Computed values

HSE06 run on stannite-type CZGS, chlorine-for-sulfur substitution, 5% Cl doping (remark: doubtful) finished: computed widest gap near the Fermi level = 0.959 eV [experiment: undoped Cu2ZnGeS4 (stannite, I-42m): band gap = 2.25 eV (300 K, direct)]
SCAN0 run on BeHg3Se2Te2 (space group Pmm2, No. 25), neutral mercury-on-tellurium antisite defect (next to 4 Hg), 32-site supercell finished: computed widest gap near the Fermi level = 1.592 eV, computed gap between filled and empty levels = 1.592 eV
HISS run on ordered Hf0.5Zr0.5Pd2In (space group P-6m2, No. 187), neutral native zirconium interstitial, 32-site supercell finished: density of states within about 0.4 eV of the Fermi level = 0.384 states/eV per atom
PET-OMat-S (machine-learned potential) run on Ga3NAs2 (space group C2221), neutral Ga vacancy (next to 1 N), 24-atom cell, from the pure elements finished: formation energy = 2.41 eV
HSE06 run on ordered YSc0.5In0.5N2 (space group C2/m, No. 12), magnesium-for-indium substitution, 1 in every 4 substituted finished: substitution energy = -0.23 eV
PET-OMat-S (machine-learned potential) run on Ag2Zn3Ga2 (space group C2/m, No. 12) (remark: doubtful: it relaxed to a cell whose proportions differ from the given one's by over 8%; without LO-TO splitting) finished: highest zone-center phonon = 147 cm-1
SCC-DFTB (tight binding) run on (10-11)-oriented hcp elemental silver surface, thickness t = 10.9 Å finished: density of states within about 0.2 eV of the Fermi level = 0.332 states/eV per atom
PBEsol run on U2Ni2In (space group P4/mbm, No. 127) finished: lattice constant a = 7.446 Å, lattice constant c = 3.285 Å [experiment: a = 7.374 Å (X-ray diffraction)]